Task: estimate the optB88-vdW//PBE0-D3(BJ) result for the gas-phase reaction Al(CH3)ClI → AlI + CH3Cl (remark: the same calculation in ωB97M-V missed its lab check on main-group barriers).
Answer: activation enthalpy ΔH‡ at 298 K, one step 368.1 kJ mol⁻¹

Q: What does r²SCAN give for Cu7Cd4As (space group Pnnm) (axes c < a < b)?
A: The lattice parameter a is 7.122 Å, the lattice constant b is 9.846 Å and the unit cell dimension c is 5.066 Å.
Measurements on it find a = 7.125, b = 9.883, c = 5.09 Å (293 K, diffraction, on the paper's own axes).